Computed values

formula & symmetry & method & mean atomic volume [A^3/atom] & experiment \\
\hline
Zr4RuPd & P4/mcc, no. 124 & r²SCAN & 20 & - \\
TbCuAs2 & P4/nmm, no. 129 & r²SCAN & 19 & volume = 18.83 Å³/atom (293 K, diffraction) \\
Na6Ag7 & R-3m, no. 166 & r2SCAN+rVV10 & 22 & - \\
Sr3Cu4As4 & P-3m1 & r²SCAN & 22 & - \\
SrTa7O9 & P4/mmm, no. 123 & r²SCAN & 13 & - \\
Ca2Ni12As7 & P-6, no. 174 & r²SCAN & 14 & - \\
WCo3 & P-6m2 & r²SCAN & 12 & WCo3 (P63/mmc): volume = 11.69 Å³/atom (diffraction) \\
Sr3Pt3Zn & Cmcm, no. 63 & r2SCAN+rVV10 & 24 & - \\
In2SnSe & I-42d, no. 122 & HSEsol & 32 & - \\
Ba2CuGa & R3m, no. 160 & LDA & 34 & - \\
MgGaAlTe4 & I-4, no. 82 & r2SCAN+rVV10 & 32 & - \\
La3SnO & Pm-3m & r2SCAN+rVV10 & 26 & - \\